V₂Sc₂AsP₃O₁₆ (space group Cm)
functional: DFT-HSE06
magnetic moment: 0.2 μB per atom

ZrMnLiS₄ (space group Imma)
functional: DFT-PBEsol
magnetic moment: 0.5 μB per atom

Nb5CrRuPd (space group Pmm2)
functional: DFT-PBEsol
magnetic moment: 0.1 μB per atom

MoCrY₂CSi₂ (space group Cm), (010) facet, 5.6 Å thick layer
functional: DFT-r2SCAN
remark: doubtful
magnetic moment: 0.2 μB per atom

PtFe₄ (space group I4/m), (110) facet, 13.8 Å thick layer
functional: DFT-HSE06
magnetic moment: 2.6 μB per atom

Pd₅Fe₂ (space group C2/c), (001) facet, 10.5 Å thick layer
functional: DFT-PBEsol
magnetic moment: 1.1 μB per atom

CoRuMnV (space group F-43m)
functional: DFT (LDA)
magnetic moment: 1.2 μB per atom

TiCl2I (space group Cmcm)
functional: rev-vdW-DF2
remark: doubtful: the cell's symmetry or starting geometry may have kept it from a lower structure
magnetic moment: 0.0 μB per atom

NiCo₄Fe₅ (space group P4/m)
functional: PBEsol+SOC
magnetic moment: 2.1 μB per atom
measured: NiCo4Fe5 (alloy, Im-3m): saturation moment per atom 2.126 μB (300 K, VSM saturation at room temperature)

MnCaF₆ (space group C2/m), (010) facet, 5.7 Å thick layer
functional: DFT-HSE06
magnetic moment: 0.4 μB per atom

Pd₃Co₅ (space group P3m1), (11-20) facet, 6.5 Å thick layer
functional: DFT-r2SCAN
magnetic moment: 1.4 μB per atom

BaSrVO4 (space group Cmcm)
functional: DFT-PBEsol
magnetic moment: 0.1 μB per atom

Al₂PtNi₅ (space group I4/mmm)
functional: DFT-r2SCAN
magnetic moment: 0.2 μB per atom

TiPt2Al4 (space group R-3m), (11-20) surface, 10.7 Å film
functional: HSE12s
magnetic moment: 0.1 μB per atom

MoFeO₄Cl (space group P4/nmm)
functional: TASK
remark: not the ground state
magnetic moment: 0.7 μB per atom

ScAu, (110) film, about 14 Å thick, with Mn for the outermost Sc
functional: DFT-PBEsol
magnetic moment: 0.7 μB per atom

Fe3Ge (space group Cmcm)
functional: MS-B86bl
magnetic moment: 1.7 μB per atom
measured: Fe3Ge (hexagonal DO19, P63/mmc): saturation moment per atom 1.637 μB (5 K, VSM magnetometry)

Ni₃Pt₂Ir₂ (space group C2/m)
functional: DFT-HSE06
magnetic moment: 0.7 μB per atom

CoFe₃La₂As₂N₂ (space group Cm)
functional: DFT-PBEsol
magnetic moment: 0.0 μB per atom

Pt₂Co₅ (space group C2/m), (100) facet, 8.0 Å thick layer
functional: DFT-HSE06
magnetic moment: 1.6 μB per atom

AlMn₂Si (space group I4/mmm), (100) facet, 5.6 Å thick layer
functional: HISS
magnetic moment: 1.8 μB per atom

Co3AuSn2, (10-10) film, about 11 Å thick (on the ordered crystal's own axes), with Si for the outermost Sn
functional: DFT-HSE06
magnetic moment: 0.8 μB per atom

NiPd (space group C2/m)
functional: DFT-PBEsol
magnetic moment: 0.5 μB per atom

FeRu₂Nb (space group P4/mmm)
functional: DFT-HSE06
magnetic moment: 1.2 μB per atom